First-principles data

At the HSE06@PBE level, monoclinic HfSi5N8 in Pm (lattice fixed to that of GeSi5N8) shows a calculated energy gap of 4.55 eV. At the DFT (PBEsol) level, hexagonal Ta2VN3 in P-6 (-1.5% isotropic strain within the (0001) plane) shows a ΔE vs. the undeformed cell of 10.38 meV/atom and an average in-plane normal stress (+ tensile, − compressive) of -10.70 GPa. At the DFT-LDA level, Cu2ClBr in P3m1 shows an electron effective mass m* of 0.15 m_0. According to DFT (PBEsol), rhombohedral Ca2F3Cl in R3m has a G_H of 23.62 GPa, a Hill Young's modulus E_H of 61.38 GPa, a C11 of 99.55 GPa, a C12 of 36.90 GPa and a C13 of 32.11 GPa. According to revPBE, tetragonal SrAg2Zn2 in I4/mmm (remark: doubtful: it relaxed to a cell whose proportions differ from the given one's by over 8%) has a ΔH_f of -0.22 eV per atom. At the PET-OMat-S (machine-learned potential) level, tetragonal La6AlPb in P4/mmm shows a C44 of 25.02 GPa. According to DFT-LDA, hexagonal ordered Sn0.5Ge0.5 in P63mc has an average volume per atom of 28.2 Å3/atom. According to PBE+D3(BJ), rhombohedral ordered GaTe0.25Se0.5S0.25 in R3m (uniaxially strained by -1.5% along [11-20]) (remark: doubtful: the gap is so narrow that the bands may be inverted) has a harmonic mean of the directional hole effective masses of 0.248 m_0. In experiments on Au (Fm-3m), the C44 is 42 GPa (fcc), the Poisson's ratio is 0.42, the longitudinal speed of sound is 3240 m/s (293 K, hard-drawn), the transverse speed of sound is 1.2 km/s (approximate) and the Debye temperature is 165 K (compiled low-temperature limit). According to DFT (PBE), Au has a C44 of 28.68 GPa, a polycrystalline Poisson's ratio ν (Hill average) of 0.432, a v_L (polycrystal) of 3.041 km s⁻¹, a transverse elastic wave velocity in the polycrystal of 1.051 km s⁻¹ and an elastic-constant Debye temperature T_D of 135.3 K. At the PBE+U level, monoclinic Rb2Fe3ZnF12 in C2/m shows a net spin moment of 0.22 μB per atom. At the rev-vdW-DF2 level, trigonal Ag5Cu2Al5 in P3m1 ([1-100], [11-20] shear strain component = +1.5%) shows a ⟨d_NN⟩ of 2.730 Å, a shortest Cu–X distance (X in the first shell) of 2.536 Å and a maximum first-shell bond length around copper of 2.879 Å. At the MACE-MPA-0 (machine-learned potential) level, RhIr2 in P-3m1 shows a ΔH_f of -0.01 eV per atom. At the DFT (PBE) level, WTiN in Pmn21 shows a calculated energy gap of 0.00 eV. At the MACE-MPA-0 (machine-learned potential) level, cubic Ba2SrIrO6 in Fm-3m (remark: not the ground state) shows a ΔH_f of -2.19 eV per atom. According to DFT (PBEsol), rhombohedral PbSnSSe in R3m (+0.8% isotropic strain within the (0001) plane) has an average volume per atom of 26.1 Å3/atom. According to r2SCAN meta-GGA, cubic NiCu2 in Fm-3m has a wavenumber of the lowest-lying optical phonon at the Brillouin zone centre (negative if imaginary) of 184.6 cm^-1. At the PBE0@PBE level, rhombohedral ordered Na0.5Li0.5NbO3 in R3 shows a calculated energy gap of 5.76 eV. At the DFT-LDA level, a two-dimensional (2D) nanosheet of MoTe2 shows a harmonic mean of the directional hole effective masses of 0.669 m_0. At the DFT (PBEsol) level, orthorhombic Pb3HfTi2O9 in Pmm2 (remark: doubtful) shows a harmonic mean of the directional hole effective masses of 0.494 m_0. At the PET-OMAD-S (machine-learned potential) level, TiWO5 in Pmn21 (+1% uniaxial strain along [010]) shows an average volume per atom of 13.2 Å3/atom. At the r2SCAN+D3(BJ) level, MgCd2SnO4 in Amm2 (+2% uniaxial strain along [010]) shows a calculated energy gap of 0.93 eV. According to DFT (PBE), orthorhombic KLaHf2O6 in Amm2 has an average volume per atom of 14.1 Å3/atom. According to DFT (PBEsol), vacancy-ordered double perovskite Rb2SeBr6 has a polycrystalline Poisson's ratio ν (Hill average) of 0.277, a v_L (polycrystal) of 2.353 km s⁻¹, a transverse elastic wave velocity in the polycrystal of 1.307 km s⁻¹ and an elastic-constant Debye temperature T_D of 136.7 K. According to DFT-LDA, Y2InGaO6 in P-6m2 (remark: doubtful: it includes the strain energy of another functional's geometry) has a ΔH_f of -3.01 eV per atom.